{"compound": "chalcopyrite copper gallium selenide", "space_group": "I-42d", "system": "+2.25% isotropic strain within the (110) plane", "method": "DFT (PBEsol)", "remark": "without LO-TO splitting", "highest phonon wavenumber at q = 0 (without LO–TO splitting) [cm⁻¹]": 234, "measured": "unstrained CuGaSe2 (I-42d): highest zone-centre phonon = 257 cm⁻¹ (polarised infrared reflectivity)"}
{"compound": "Ba3MgSe4", "space_group": "Pm-3m", "method": "HSE06 hybrid DFT", "calculated electronic band gap [eV]": 1.0}
{"compound": "Ga2Al2N3P", "space_group": "P3m1", "system": "using the In2Al2N3P cell parameters", "method": "HSE06 hybrid DFT", "calculated electronic band gap [eV]": 0.0}
{"compound": "ordered Sn0.2Ge0.4Si0.4", "space_group": "Imm2", "method": "HSE06 hybrid DFT", "cell volume per atom [Å³/atom]": 24}
{"compound": "Rb2MoOBr5", "space_group": "I4mm", "system": "on the lattice of Cs2MoOBr5", "method": "r2SCAN meta-GGA", "remark": "without LO-TO splitting", "highest phonon wavenumber at q = 0 (without LO–TO splitting) [cm⁻¹]": 980}
{"compound": "Mg5ZnO6", "space_group": "R32", "system": "+1% isotropic strain within the (0001) plane", "method": "r2SCAN meta-GGA", "cell volume per atom [Å³/atom]": 11}
{"compound": "Mo2ZnC", "space_group": "P-6m2", "method": "DFT (PBEsol)", "formation energy from the elements [eV/atom]": 0.0}
{"compound": "Au2In2Sb", "space_group": "P-3m1", "system": "uniaxially strained by -4.5% along [11-20]", "method": "HSE06 hybrid DFT", "remark": "doubtful: the k-mesh, or the interpolation on it, may be too coarse", "strain energy per atom [meV per atom]": -2.434, "stress along the uniaxial loading direction (positive for tension) [GPa]": 0.048}